First-principles data

We ran rev-vdW-DF2 on MoReSe3Te in P3m1 (at 3 GPa) and found that its volume is 20.4 Å³/atom.
We ran r²SCAN on Bi2CuSn in Pm (remark: doubtful) and found that its mean Fermi velocity ⟨v_F⟩ is 8.982 10⁵ m/s.
We ran r2SCAN+D3(BJ) on PbSnI6 in R3 and found that its volume is 42.3 Å³/atom.
We ran PBE on In2GaAlAs4 in Pmm2 and found that its elastic-constant Debye temperature T_D is 277.8 K.
When Nb2TiVS8 in Cm (+2% biaxial strain in the (001) plane) is calculated with PET-OMat-S (machine-learned potential), the strain energy is 4.163 meV per atom and the avg. in-plane stress (+ = tension) is 1.631 GPa.
When ordered Li0.8Na0.2F in I4/mmm is calculated with PW91, the theoretical direct band gap is 7.999 eV.
We ran PBE on Mo5As4 in I4/m (strained +3.38% in shear between [100] and [001]) and found that its electronic DOS in a window of about ±0.2 eV centered on the Fermi energy is 0.464 states/eV per atom.
We ran optB88-vdW on Cd2AsCl in R3m (remark: without LO-TO splitting) and found that its ω_max(Γ) is 205 cm⁻¹.
When LiBiWO6 in Imma is calculated with PET-MAD-S 1.6+D3(BJ) (machine-learned potential), the B_0 is 99 GPa.
We ran PBEsol on La2RuAlO6 in P4/mmm and found that its total magnetic moment per atom is 0.00 Bohr magnetons per atom.
When TaW in Imma is calculated with PET-MAD-S 1.6 (machine-learned potential), the B_0 is 183 GPa.
When a 2D slab of SnBiScTe4 is calculated with PBE, the mean NN distance is 3.042 Å, the height difference Δz between the highest and lowest atoms is 10.97 Å, the cell parameter a is 4.362 Å and the average Sc-site bond length (6 nearest neighbors) is 3.002 Å.
We ran r²SCAN on ordered Zr0.5Ti0.5N in P4/mmm and found that its volume is 10.9 Å³/atom.
We ran revPBE on Fe2Ni in P-3m1 (+1.5% biaxial strain in the (10-10) plane, other dimensions held) and found that its total magnetic moment per atom is 1.94 Bohr magnetons per atom.
When cubic cesium lead tribromide in Pm-3m (+3% [110] uniaxial strain, lateral dimensions fixed) is calculated with PBEsol, the directionally averaged hole effective mass (harmonic mean) is 0.149 m_0, the strain energy is 3.311 meV per atom and the uniaxial normal stress (compression negative) is 0.908 GPa. Experimentally, unstrained CsPbBr3 (Pnma) has a hole mass of 0.24 m_e (single crystal, angle-resolved photoelectron spectroscopy).
We ran PBEsol on Rb2MnF4 in I4/mmm (-0.75% biaxial strain in the (001) plane) and found that its largest on-site spin moment is 4.484 μB, its strain energy is 0.741 meV per atom and its avg. in-plane stress (+ = tension) is -0.622 GPa.